According to r2SCAN, Ba<sub>3</sub>Sr<sub>4</sub>O<sub>7</sub> (#71) has a mean Ba Bader volume of 23.8 Å^3, a mean Sr Bader volume of 17.8 Å^3 and a mean O Bader volume of 17.6 Å^3. At the r2SCAN+U level, CrVCl<sub>4</sub> (#15) shows an electron effective mass m<sub>n</sub>* (density of states) of 4.1 m0, a N<sub>C</sub> (300 K) of 2.1e+20 per cm³, an E(next same-spin CB) − E(lowest CB) of 1.38 eV, a m<sub>h</sub>* of 5.3 m0, a density of states effective mass of holes of 8.6 m0 and an effective density of states in the valence band at 300 K of 6.4e+20 per cm³. At the r2SCAN+U level, CeCr(PO<sub>4</sub>)<sub>2</sub> (#147) shows a heat of formation of -2.89 eV/atom. According to r2SCAN, Zr<sub>3</sub>Cu<sub>2</sub>Zn (#123) has a modulus of the zinc nuclear quadrupole coupling e²Qq/h of 0.379 MHz and a max. NQR freq. (Zn) of 0.114 MHz. At the r2SCAN level, YPd<sub>9</sub>Ga<sub>2</sub> (#123) shows a G of 46.4 GPa, a Young's modulus of 127 GPa, a Poisson's ratio σ of 0.37, a calculated density of 10.6 g/cm^3, a hydrostatic bulk modulus of 160 GPa and a universal anisotropy index A^U of 1.5. Measurements on C20H16N2O2 (P-1) find a volume of 9.71 Å³/atom (100 K, diffraction). At the r2SCAN+rVV10 level, C<sub>20</sub>H<sub>16</sub>N<sub>2</sub>O<sub>2</sub> (#2) shows a volume of 9.3 Å^3/atom. At the r2SCAN level, Y2RhPt (Fm-3m) shows a heat of formation of -1.07 eV/atom. According to r2SCAN, Sr<sub>3</sub>Ga<sub>4</sub>Sn<sub>2</sub> (#12) has a V<sub>zz</sub>(Sn) of -7.91 ×10²¹ V/m² and an asymmetry parameter of the electric field gradient at Sn of 0.03. At the r2SCAN level, Hf<sub>4</sub>GaPN<sub>2</sub> (#187) shows an avg. Im ε<sub>inter</sub> for λ from 800 to 2500 nm of 36. At the r2SCAN level, ZrMoZn<sub>4</sub> (#216) shows a partial DOS of Zr 4d states at E<sub>F</sub> per eV and Zr atom of 0.34, a partial DOS of Mo 4d states at E<sub>F</sub> per eV and Mo atom of 1.19 and a partial DOS of Zn 3d states at E<sub>F</sub> per eV and Zn atom of 0.012. According to r2SCAN+rVV10, Y<sub>4</sub>RuSe<sub>2</sub> (#63) has a partial DOS of Y 4d states at E<sub>F</sub> per eV and Y atom of 0.70, a partial DOS of Ru 4d states at E<sub>F</sub> per eV and Ru atom of 0.57 and a partial DOS of Se 4p states at E<sub>F</sub> per eV and Se atom of 0.066. At the r2SCAN level, Ca<sub>2</sub>TiPd<sub>3</sub>Sb<sub>4</sub> (#115) shows a Ti-site μ<sub>spin</sub> magnitude (incl. SOC) of 0.59 μ_B.